cubic indium monophosphide (#216) (-0.75% biaxial strain parallel to (110)) was studied in GFN1-xTB (tight binding), where its elastic strain energy equals 1.032 meV/atom and its ⟨σ∥⟩ (tension positive) equals -0.841 GPa.
ordered InP₀.₈Sb₀.₂ (#44) was studied in PBEsol, where its volume equals 27 A^3/atom.
Al₂GaAs₃ (#119) was studied in r²SCAN (remark: without LO-TO splitting), where its top zone-centre optical mode equals 394 cm⁻¹.
Experiment gives unstrained BiVO4 (dreyerite, I41/amd) a density of 6.25 g/cm³ (X-ray). Experiment gives unstrained BiVO4 (I41/amd) a = 7.303, c = 6.584 Å (diffraction). Within r²SCAN, tetragonal zircon bismuth vanadium tetraoxide (-0.8% biaxial strain parallel to (001)) is found to have a lattice parameter a of 7.245 Å, a lattice parameter c of 6.475 Å, a D_calc of 6.330 g/cm³, a mean nearest-neighbor separation of 1.820 Å, a shortest Bi–neighbor distance in the first coordination shell of 2.364 Å and a distance from Bi to its farthest first-shell neighbor of 2.518 Å.